Calculations on Co5 Ga2 La2 (space group R$\bar{3}$m) with r2SCAN meta-GGA yield a largest atom-resolved magnetic moment of 1.82 μB, a J$_{s}$ of 0.19 T and an abs((N_↑ − N_↓)/(N_↑ + N_↓)) at E$_{F}$ of 44 %.
With r2SCAN meta-GGA, we obtain for Kurrol's salt (NaPO$_{3}$) (space group P2$_{1}$/c) a magnetic moment of 0.0 μB per atom.
Calculations on Ba4Sr12LaSbS16 (space group P-1) with r2SCAN+rVV10 yield a calculated energy gap of 1.3 eV.
Calculations on Er2 Se4 Zn1 (space group R$\bar{3}$m) with r2SCAN meta-GGA yield a crystal density of 6.43 g/cm³ and an E$_{hull}$ (compound itself excluded from the hull) of 37 meV atom⁻¹.
With HSEsol, we obtain for Ge2 P3 Rb1 Si1 (space group Pmc2$_{1}$) a calculated energy gap of 2.2 eV.
With r2SCAN meta-GGA, we obtain for Ga3 Hg4 In2 Rb1 S6 Se6 (space group P1) a crystal density of 5.60 g/cm³, an E$_{hull}$ (compound itself excluded from the hull) of 35 meV atom⁻¹ and a cohesive energy of the solid of 2.87 eV atom⁻¹.
With r2SCAN meta-GGA, we obtain for Cu2 O4 W1 (space group P2/c) a formation enthalpy of -1.5 eV atom⁻¹.
Calculations on B11C12N9 (space group P-6m2) with r2SCAN meta-GGA yield an incompressibility of 128 GPa.
Calculations on LiInSe (space group R-3m) with r2SCAN+rVV10 yield a crystal density of 4.81 g/cm³, an E$_{hull}$ (compound itself excluded from the hull) of 66 meV atom⁻¹ and a cohesive energy of the solid of 3.19 eV atom⁻¹.
Calculations on pyrochlore Tl$_{2}$Pt$_{2}$O$_{7}$ (start: r²SCAN, carriers: both) with G0W0 from r2SCAN yield a G₀W₀ quasiparticle hole mass in the direction of largest mass of 1.45 m0, an assured valence-band density of states effective mass in the G0W0 approximation of 1.39 m0, a N$_{v}$*K* (holes, G_0W_0) of 0.9 and an assured hole complexity factor (G0W0) of 0.9.
Experimentally, Ba1 O2 Zn1 (P3121) has a volume of 17.00 Å³/atom (diffraction). With r2SCAN meta-GGA, we obtain for Ba1 O2 Zn1 (space group I$\bar{4}$2d) an atomic volume of 16 Å3/atom.
With r2SCAN meta-GGA, we obtain for O8 Si3 Sr2 (space group P2$_{1}$/c) a self-trapping energy E$_{ST}$ of a hole of 1.26 eV, an energy of the self-trapped hole level above the valence band maximum of 2.84 eV and an O-centered hole polaron level depth of 2.84 eV.
When La1 O4 P1 (P21/c) is measured, the shear modulus is 52 GPa (monazite) and the Young's modulus is 133 GPa (monazite). Calculations on La1 O4 P1 (space group P2$_{1}$/c) with r2SCAN meta-GGA yield a modulus of rigidity of 54 GPa and an elastic modulus (E) of 139 GPa.
With r2SCAN meta-GGA, we obtain for Ba1 Ca2 Li4 N6 Si2 (space group C2/m) an atomic volume of 13 Å3/atom.
With r2SCAN meta-GGA, we obtain for Sb1 Sc3 Se2 (space group C2/c) a formation enthalpy of -1.6 eV atom⁻¹.
Calculations on B3AsO6 (space group C2/c) with DFT (PBEsol) yield a modulus of rigidity of 10 GPa and an elastic modulus (E) of 25 GPa.
With r2SCAN meta-GGA, we obtain for the (10-13) surface of ZrMoC2 (space group P63/mmc) a WF of 3.5 eV.
With r2SCAN+U, we obtain for Ca3 Fe3 O14 Sb1 Si2(10$\bar{1}$0) (space group P321) an adsorption energy of atomic hydrogen on a surface anion of -0.94 eV.
With HSE06 hybrid DFT, we obtain for Ag1 La1 Te2 (space group R$\bar{3}$m) a calculated energy gap of 2.2 eV.
With r2SCAN meta-GGA, we obtain for a neutral vacant aluminum site in Al1 C3 Ti2 W2 (space group R$\bar{3}$m) (Al-rich) a ΔE$_{f}$ of 1.7 eV.
With r2SCAN+rVV10, we obtain for In1 Te2 Zr1 (space group R$\bar{3}$m) a modulus of rigidity of 21 GPa and an elastic modulus (E) of 54 GPa.
Calculations on F14 Ni2 Zn3 (space group R$\bar{3}$) with r2SCAN+rVV10 yield a calculated energy gap of 1.4 eV.
With HSE06 hybrid DFT, we obtain for Ga2 H4 P4 Zn1 (space group I$\bar{4}$) an atomic volume of 17 Å3/atom.
With r2SCANh, we obtain for Ge1 O7 Zr3 (space group P$\bar{1}$) a calculated direct gap E$_{g}$^dir of 3.40 eV, a calculated band gap with SOC of 3.29 eV, a crystal density of 5.68 g/cm³ and an E$_{hull}$ (compound itself excluded from the hull) of 74 meV atom⁻¹.
With r2SCAN+rVV10, we obtain for Ge3 Si14 Sn2 (space group C222$_{1}$) a calculated energy gap of 0.8 eV.
Calculations on Ga1 K1 O2 (space group Pbca) with derived from HSE06, and from the study of self-trapping (r2SCAN, with the carrier's self-interaction removed), with any spin-orbit correction yield a calculated bandgap with any SOC correction, minus the depth of the hole polaron level of 2.97 eV.
Calculations on Nb2MnCo5B2 (space group P4/mbm) with r2SCAN meta-GGA yield a largest atom-resolved magnetic moment of 3.29 μB, a J$_{s}$ of 0.84 T, an abs((N_↑ − N_↓)/(N_↑ + N_↓)) at E$_{F}$ of 58 % and a magnetic energy difference ΔE = E$_{other}$ − E$_{FM}$ (lowest-energy other order) of 33 meV per magnetic atom.
Calculations on VO2(IO3) (space group P2) with HSE06 hybrid DFT yield a calculated energy gap of 2.2 eV.
Calculations on scheelite-type LaAsO$_{4}$ with r2SCAN meta-GGA yield a static dielectric constant ε$_{0}$ of 14.
Calculations on Ga10 S8 Se12 Zn5 (space group I$\bar{4}$) with r2SCAN+rVV10 yield a modulus of rigidity of 30 GPa and an elastic modulus (E) of 76 GPa.
With r2SCAN meta-GGA, we obtain for Co11 Mn2 Pt7 (space group P$\bar{1}$) a formation enthalpy of -0.2 eV atom⁻¹.
With r2SCAN meta-GGA, we obtain for pyrochlore Tm$_{2}$Ge$_{2}$O$_{7}$(110) (remark: may be polar) a surface energy of 1.8 J/m2.